First-principles data

According to PET-OMat-S (machine-learned potential), ordered IrPdGe0.75Si1.25 (#6) has a bulk modulus of 162 GPa.
At the Stillinger-Weber (force field) level, ordered ZnS0.5Te0.5 (#156) shows a shear modulus (Hill average) of 36.46 GPa, a Young's modulus (Hill average) of 96.98 GPa, an elastic constant C11 of 173.4 GPa, an elastic constant C12 of 87.76 GPa, an elastic constant C13 of 58.42 GPa and an elastic constant C33 of 123.1 GPa.
At the DFT (r2SCAN) level, ordered Sc0.5In0.125Al0.25Ga0.125N (#10) (remark: doubtful: the cell and its end members may not have kept one structure) shows an energy of mixing from Sc4InAl3N8 and Sc4InGa3N8 in the P2/m structure of 0.788 meV/atom.
At the DFT (PBEsol) level, an AsMoP(010) slab (#36) (thickness t = 17.3 Å) (remark: doubtful: it includes the strain energy of another functional's geometry) shows a surface energy of 1.3 J/m².
According to SevenNet-l3i5 (machine-learned potential), IrLi (#187) has a formation energy of -0.3 eV per atom.
At the DFT (r2SCAN) level, a sheet of WSSe (P-3m1) (2 layers) shows a calculated smallest direct gap of 1.823 eV. Experimentally, WSSe (alloy, P63/mmc) has an optical gap of 1.77 eV (1 layer, micro-photoluminescence peak).
According to HSE06@PBE, an ordered Hf0.5Zr0.5O2(110) slab (#88) (thickness t = 3.6 Å) has a calculated band gap of 5.6 eV.
According to HSE06@PBE, a sheet of ordered Ga0.5Al0.5Te (#156) (1 layer thick) has a calculated band gap of 2.5 eV.